{"formula": "Ca4GeN4", "sg": "#14", "xc": "G0W0 with spin-orbit coupling", "calculated bandgap [eV]": 2.69}
{"formula": "BiSbTeSe2", "sg": "#160", "xc": "r²SCAN+rVV10", "B0 [GPa]": 34, "experiment": "BiSbTeSe2 (alloy, R-3m): bulk modulus 46.5 GPa (high-pressure X-ray diffraction)"}
{"formula": "LaGeS3", "sg": "P21/c", "case": "face: (1 0 -2), atoms: as cut", "xc": "a search for surface states (r²SCAN+rVV10)", "calculated energy range of the band gap covered by surface states [eV]": 0.20, "calculated energy by which filled surface states extend into the bandgap [eV]": 0.00, "calculated in-gap extent of unoccupied surface states below the bulk CBM [eV]": 0.20}
{"formula": "Sr12Al14O33", "sg": "#82", "case": "start: r²SCAN", "xc": "G0W0@r²SCAN", "smallest direct quasiparticle gap from G0W0 on top of r2SCAN [eV]": 3.60, "direct QP gap minus fundamental QP gap (G_0W_0 from r2SCAN) [eV]": 0.00}
{"formula": "(210)-oriented TiCoSi surface", "sg": "#62", "xc": "r²SCAN", "remark": "on (210), O next to Ti, H to Si and Ti", "ΔE‡_diss(H2O*, r²SCAN) [eV]": 0.64, "r2SCAN transition-state energy for H2O dissociation [eV]": -0.384, "DFT-r2SCAN energy of side-by-side H2O dissociation products [eV]": -1.47}
{"formula": "Pd15P2", "sg": "#148", "xc": "r²SCAN+rVV10", "E_f [eV/atom]": -0.27}
{"formula": "LiMgIrGa", "sg": "F-43m", "xc": "r²SCAN", "magnetic moment per atom [μB/atom]": 0.00}
{"formula": "BiGeTe3", "sg": "#148", "case": "against: InP", "xc": "G0W0@r²SCAN", "calculated QP gap at the G0W0 level [eV]": 0.94}